Computed values

Compound, Space group, System, Functional, Calculated Eg [eV], experimental value
Sc2IrAg, Fm-3m, "(110) surface, 6.9 Å film", HSE, 0.00, -
Cu6Co3Ti2Zr, No. 69, -, HSE, 0.00, -
rock-salt LaTe, No. 225, -, HSE, 0.00, "band gap 0 eV (NaCl type, a metal, no gap)"
ZrLi2O3, No. 65, -, HSE, 5.16, "ZrLi2O3 (C2/c): smallest direct gap 5.5 eV (powder, UV-vis diffuse reflectance)"
HfTaAg, P4/nmm, "(110) surface, 14.4 Å film", HSE, 0.00, -
Zr2Ge, -, "(100) film, about 8 Å thick, with Sb for the outermost Ge", HSE, 0.00, -
AcBr2I, Cmcm, "(100) surface, 9.6 Å film", HSE, 3.90, -
PdNi3PtZr, No. 160, -, DFT-LDA, 0.00, -